compound	symmetry	case	method	result	measured
layered Cs3I9Sb2	-	on the r2SCAN+rVV10 structure	DD-RSH-CAM with spin-orbit coupling	computed E_g^dir 2.17 eV	-
GdSi	Pnma	-	BLYP	local spin moment on Gd 7.01 Bohr magnetons	-
zinc-blende InP	F-43m	-	r2SCAN+rVV10	computed band gap E_g 1.06 eV	band gap 1.42 eV (zincblende, direct)
corundum-type Co4Nb2O9	-	-	r2SCAN0	atomic volume 10.7 Å^3/atom	volume 10.96 Å³/atom (diffraction)
C14 HfAl2	P63/mmc	-	r2SCAN+D4	E_form -0.51 eV atom⁻¹	-
C16 NiZr2	I4/mcm	-	vdW-DF-cx	atomic volume 17.8 Å^3/atom	volume 18.32 Å³/atom (diffraction)
type-II clathrate Na3Si17	-	-	OFR2	a 14.681 Å	a = 14.717 Å (single crystal, X-ray diffraction from)
S4TaTl3	I-43m	-	r2SCAN	E_form -0.82 eV atom⁻¹	-
K4Nb6O17	Pna21	-	RPBE	computed band gap E_g 2.82 eV	band gap 3.5 eV (layered compound)
cubic Dy2O3	-	-	AM05	a 10.554 Å	a = 10.63 Å (diffraction)
B6Ba	Pm-3m	-	r2SCAN+D3	bulk modulus B 153 GPa	-
B2 IrSc	-	-	LDA	a 3.162 Å	a = 3.205 Å (CsCl type)